DFT results

crystal & symmetry & system & functional & remark & result & experiment \\
\hline
Ca3Hf3Cd2C2 & P-4m2 & -1.5% biaxial strain in the (001) plane & DFT-PBEsol & doubtful: the average over energy may be far from the value at the Fermi level itself, and can even change the other way & density of states within about 0.2 eV of the Fermi level 0.828 states/eV per atom & - \\
rock-salt InN & Fm-3m & - & DFT (LDA) & doubtful & density of states within about 0.2 eV of the Fermi level 0.031 states/eV per atom & - \\
tetragonal Ga$_3$P$_2$As & I$\bar{4}$m2, No. 119 & - & DFT-PBE & - & formation energy -0.4 eV/atom & - \\
SnGeO2 & Cm & - & GW (G0W0@PBE) & - & theoretical smallest direct gap 2.680 eV & - \\
HfZrN2F2 & P-4m2 & - & HSE06@PBE & - & theoretical band gap 5.1 eV & - \\
In3As2Sb & I-4m2 & - & PET-MAD-S 1.6 (machine-learned potential) & - & volume 30 Å³/atom & - \\
hexagonal HfOsSi & P$\bar{6}$2m, No. 189 & - & DFT (LDA) & - & volume 15 Å³/atom & - \\
rhombohedral Ta$_3$Co$_8$Al & R3m, No. 160 & pressure: 5 GPa & DFT-PBE & - & change in volume -2.084 % & - \\
HfTiI8 & P2 & - & PET-MAD-S 1.6+D3(BJ) (machine-learned potential) & - & formation energy -1.2 eV/atom & - \\
γ-trisilicon tetranitride & - & - & PBE0@PBE & - & theoretical band gap 5.4 eV & band gap = 5.05 eV \\
Ga3NO3 & P63/m & +2.4% biaxial strain in the (10-10) plane, other dimensions held & PET-MAD-S 1.6 (machine-learned potential) & - & energy relative to the unstrained cell 15.06 meV/atom; mean in-plane stress, positive in tension 7.400 GPa & - \\
tetragonal ordered Sr$_{0.5}$Ca$_{0.5}$RuO$_3$ & I$\bar{4}$2m, No. 121 & +1.5% uniaxial deformation along [100] & DFT-PBE & - & volume 12 Å³/atom & - \\
cubic Ti$_4$Co$_7$Ge$_6$ & Im$\bar{3}$m, No. 229 & +2.25% shear, axes [110] and [001] & DFT-PBEsol & - & theoretical band gap 0.0 eV & - \\
monoclinic ordered GaAs$_{0.25}$Sb$_{0.75}$ & Cm, No. 8 & - & MACE-MPA-0 (machine-learned potential) & - & formation energy -0.2 eV/atom & - \\
ZrTiSiGe & Pmm2 & - & DFT-PBEsol & - & density of states within about 0.2 eV of the Fermi level 0.403 states/eV per atom & - \\
Ti2SiO6 & C2 & -3% uniaxial strain along [001], other dimensions held & DFT-PBE & - & theoretical band gap 3.6 eV & - \\